DFT results

KHgC3N3S3 (P21/m), B substituting for C (site 3 of 3), 1 in 12 by r2SCAN -> unit cell dimension a 11.08 Å, b 4.041 Å, c-axis lattice parameter 11.49 Å, average distance from the dopant site to its nearest neighbor 1.310 Å, volume change per atom 0.310 %
ZrNiGa intermetallic (P-62m), (10-10) surface plane, d_slab = 17.7 Å by PBEsol -> work function 3.85 eV
WAl₅ intermetallic (P6₃22), cobalt substitutional on tungsten (Co_{W}), with 12.5% cobalt by MN12-L -> D(E) averaged from about 0.4 eV below to about 0.4 eV above EF 0.209 states/eV per atom
Mg₂Cu₃Si (magnesium copper silicide) (P6₃/mmc) by TM -> D(E) averaged from about 0.4 eV below to about 0.4 eV above EF 0.232 states/eV per atom
Co₂NiAl₃ intermetallic (P3m1), (11-20) surface plane, d_slab = 5.4 Å by EAM (force field) -> surface energy 2.43 J/m^2
Al₂Ga₂AgCu₃Te₈ (C2) by PBEsol -> enthalpy of mixing ΔH_mix from the I-42m end members Cu₂GaAlTe₄ and Ag₂GaAlTe₄ 3.110 meV per atom
Na₄InBr₅ (sodium indium bromide) (I4/m), (100) surface plane, d_slab = 19.2 Å by LDA -> computed energy gap 2.36 eV
MgHfZrZn intermetallic (P4mm), tantalum substitutional on hafnium (Ta_{Hf}), site fraction 1/8 by HSE06 -> D(E) averaged from about 0.4 eV below to about 0.4 eV above EF 0.582 states/eV per atom
Mg₂Y₃CrS₈ (magnesium yttrium chromium sulfide) (R-3m), arsenic substitutional on sulfur (As_{S}) (next to 1 Mg and 3 Y), site fraction 1/16 by PBEsol (remark: doubtful: the moment doesn't fit the electron count, so bands are partly filled on this k-mesh) -> total spin magnetic moment of the cell 5.222 Bohr magnetons, largest single-site spin moment (m_max) 2.805 Bohr magnetons
SrAu₂AgZn₂ intermetallic (P-3m1) by HSE06 (remark: doubtful: it includes the strain energy of another functional's geometry) -> enthalpy of formation -0.40 eV/atom
Y5CuTe4 (I4/m), Ag substituting for Cu, 1 in 4 by r2SCAN -> unit cell dimension a 9.660 Å, c-axis lattice parameter 6.125 Å, average distance from the impurity site to the 6 nearest atoms 2.993 Å, volume change per atom 0.424 %
Ti₂TaAl₃ intermetallic (Cmmm), (010) surface plane, d_slab = 11.9 Å by HISS -> D(E) averaged from about 0.2 eV below to about 0.2 eV above EF 0.457 states/eV per atom
Ti3Sb (I4/mmm), neutral O interstitial, 36-atom cell, Ti-rich by HSE06 (remark: doubtful: it includes the strain energy of another functional's geometry) -> E_form -4.78 eV
Sn₃Ge₃Si₂ (Pm), antimony substitutional on tin (Sb_{Sn}) (next to 3 Ge and 1 Sn), site fraction 1/12 by r2SCAN+SOC (remark: doubtful) -> D(E) averaged from about 0.4 eV below to about 0.4 eV above EF 0.152 states/eV per atom
CdSb₂O₆ (P-31m), arsenic substitutional on antimony (As_{Sb}), site fraction 1/6 by r2SCAN -> computed largest gap near EF 2.364 eV, computed energy of the lowest unoccupied state relative to the highest occupied state 2.364 eV; vs experiment: CdSb2O6 (P-31m): optical gap = 3.48 eV (at an unstated temperature, from a diffuse-reflectance Tauc plot, on a powder)
AlB2-type VB₂, tungsten substitutional on vanadium (W_{V}), site fraction 1/8 by PET-OMAD-S (machine-learned potential) -> substitutional energy 1.90 eV